MgGeO<sub>2</sub> (Cmc2<sub>1</sub>, orthorhombic)
functional: PBE
mean atomic volume: 12 Å³/atom

CoF<sub>2</sub> (cobalt(II) fluoride) (P4<sub>2</sub>/mnm, tetragonal)
functional: PBE
remark: not the ground state
mean atomic volume: 12 Å³/atom
experiment: volume = 11.68 Å³/atom (diffraction)